Calculated properties

Calculations on a (11-20)-oriented film of SbAs (≈10 Å thick, Sb → Sn substitution at the outermost Sb sites) with LDA yield a work function of 4.78 eV.
With PBEsol, we obtain for Al3InP2AsSb in Pmm2 a longitudinal speed of sound in a polycrystal of 5.460 km/s, a transverse speed of sound in a polycrystal of 3.020 km/s and an elastic Debye temperature of 346.2 K.
With PBEsol, we obtain for Cu3Au-type MnNi3 (1 1 1) (6.1 Å thick film) a density of states within about 0.2 eV of the Fermi level of 1.409 states/eV per atom, a spin polarisation near the Fermi level of -24.32 % and a largest spin moment on one atom of 3.501 μB.
In experiments on Mn3Ge (hexagonal, P63/mmc), the ordered moment is 2 μB (for Mn, neutron diffraction). Calculations on Mn3Ge in No. 221 with PBE yield a density of states within about 0.2 eV of the Fermi level of 1.065 states/eV per atom, a mean Fermi velocity of 1.958 10⁵ m/s, a spin polarisation near the Fermi level of 58.98 % and a largest spin moment on one atom of 1.693 μB.
With PBE, we obtain for a neutral Mg-on-Pt antisite defect (Mg_Pt) (next to 2 Li, 2 Mg and 8 Pt) in LiMgPt4 in No. 174 (pure-element reservoirs, 36-atom supercell) (remark: doubtful: it includes the strain energy of another functional's geometry) a formation energy of -0.35 eV.
With PBEsol, we obtain for BaSrRuO4 (1 0 0) in No. 107 (5.8 Å thick film) a mean distance to the nearest neighbour of 2.166 Å, a distance between the film's outermost nuclei of 4.235 Å and a shortest distance between two atoms of 1.944 Å.
Calculations on InGa2P2As in No. 44 with PET-MAD-S 1.6 (machine-learned potential) yield a formation energy of -0.43 eV per atom.
Experimentally, HfO2 (P21/c) has a volume of 11.53 Å³/atom (diffraction). Calculations on rutile HfO2 in P42/mnm with r2SCAN+rVV10 yield a volume of 12.5 Å³ per atom.
Calculations on the (10-10) surface of Mg10CdPb in P-62m (9.5 Å film) with LDA yield a calculated band gap of 0.00 eV.
With r2SCAN+D3(BJ), we obtain for Ti2Te2P in No. 166 a formation energy of -1.05 eV per atom.
With SevenNet-l3i5 (machine-learned potential), we obtain for Pb at the Na position (Pb_Na) in NaMgBO3 in No. 15 (substituted fraction x = 1/6) a substitution energy of 3.13 eV.
With MS2, we obtain for VNbMo2O10 in No. 99 a largest spin moment on one atom of 0.827 μB.
With PBEsol, we obtain for a neutral Sn vacancy (next to 3 Se and 3 Te) in Sn3Se2Te in P-3m1 (24-atom cell) a mean outward shift of the defect site's first shell of neighbours of -0.007 Å and a largest shift of a host atom of 0.209 Å.
With LDA, we obtain for CuPt-ordered GaP0.5As0.5 (11-20) in No. 160 (3.9 Å thick film) an ionization energy of 5.60 eV.
Calculations on GaBAl10N12 in No. 1 with r²SCAN yield a hole mass (harmonic mean over directions) of 0.714 m_e.
In the lab, bulk PbS0.5Se0.5 (alloy, Fm-3m) shows a band gap of 0.33 eV (300 K). With HSE03, we obtain for ordered PbS0.5Se0.5 (1 1 0) in No. 123 (11.9 Å thick film) a calculated band gap of 1.30 eV.
Calculations on a (110)-oriented film of Li2AgPb (≈9 Å thick, Pb → Sb substitution at the outermost Pb sites) with PBEsol yield a density of states within about 0.2 eV of the Fermi level of 0.268 states/eV per atom.
Experiment gives CdTe (F-43m) an electron affinity of 4.28 eV. Calculations on the (10-10) surface of wurtzite CdTe in P63mc (8.1 Å film) with PBE yield an electron affinity of 3.97 eV.
With MACE-MPA-0 (machine-learned potential), we obtain for the neutral Sn vacancy (V_Sn) in Li2SnN2 in No. 164 (pure-element reservoirs, 45-atom supercell) a formation energy of 3.30 eV.
With PBEsol, we obtain for TiNbSi2 (1 0 0) in No. 71 (3.6 Å thick film) a work function of 3.68 eV.
With LDA, we obtain for the (110) surface of Sr in Im-3m (13.2 Å film) (remark: doubtful: it includes the strain energy of another functional's geometry) a surface energy of 0.42 J/m².
In experiments on Fe0.5Ni0.5 (alloy, Fm-3m), the saturation moment per atom is 1.65 μB (magnetisation). With PBEsol, we obtain for L10 NiFe in No. 123 a magnetic moment of 1.65 μB per atom.
With PBE, we obtain for the (110) surface of PdNiAg2 in Pmmm (4.6 Å film) a mean distance to the nearest neighbour of 2.631 Å, a distance between the film's outermost nuclei of 2.460 Å and a shortest distance between two atoms of 2.357 Å.
Calculations on Ga at the Zn position (Ga_Zn) (site 1 of 2) in MgZn2O3 in No. 156 (substituted fraction x = 1/8) with r²SCAN yield a lattice constant a of 3.241 Å, a lattice constant c of 7.896 Å, a mean distance from the doped site to its 4 nearest neighbours of 1.899 Å and a change in volume per atom of 1.065 %.
In experiments on Cs2PbSnI6 (alloy, Pnma), the band gap is 1.35 eV (film, optical absorption onset). With HSEsol, we obtain for Cs2PbSnI6 in No. 123 a calculated band gap of 1.34 eV.
With PBEsol, we obtain for the (001) surface of MnWO4 in P2/c (5.0 Å film) an electron affinity of 4.18 eV.
As measured, AlN (P63mc) has an ionisation energy of 9.5 eV (air-exposed epitaxial film, unchanged after sputter and anneal, synchrotron ARUPS). Calculations on w-AlN (10-10) (8.1 Å thick film) with HSE06+D3(BJ)-ATM yield an ionization energy of 6.35 eV.
Calculations on Mg2SiGeO6 in No. 8 with SevenNet-0 (machine-learned potential) yield a transverse speed of sound in a polycrystal of 4.157 km/s and an elastic Debye temperature of 620.1 K.
Calculations on BiSb3Se3Te3 in No. 8 with r2SCAN+D3(BJ) yield an energy of mixing from Sb4Se3Te3 and Bi4Se3Te3 in the C2/m structure of -0.633 meV/atom.
With PET-MAD-S 1.6 (machine-learned potential), we obtain for Pd2AuSn2 in No. 156 a formation energy of -0.35 eV per atom.
Calculations on LiBiSb7InTe14 in Pm with MACE-MPA-0+D3(BJ) (machine-learned potential) yield a shear modulus (Hill average) of 17.92 GPa, a Young's modulus (Hill average) of 46.40 GPa, a highest zone-centre vibration of the computed cell of 226.9 cm⁻¹, a Poisson's ratio (Hill average) of 0.294, a longitudinal speed of sound in a polycrystal of 3.044 km/s and a transverse speed of sound in a polycrystal of 1.643 km/s.
With r²SCAN, we obtain for PtPdSi (0 1 0) in No. 12 (5.9 Å thick film) a density of states within about 0.2 eV of the Fermi level of 0.323 states/eV per atom.